Simulation summary

Formula	Space group	Case	Theory	Computed band gap Eg [eV]	measured
chalcopyrite CuBSe2	I-42d	-3% biaxial strain in the (001) plane	GGA-PBEsol	1.57	-
BiO2	C2/c, no. 15	(001) biaxial strain, ε∥ = +3%, ε⊥ = 0	GW (G₀W₀@r2SCAN)	2.06	unstrained BiO2 (C2/c): optical gap 2.0 eV (at an unstated temperature)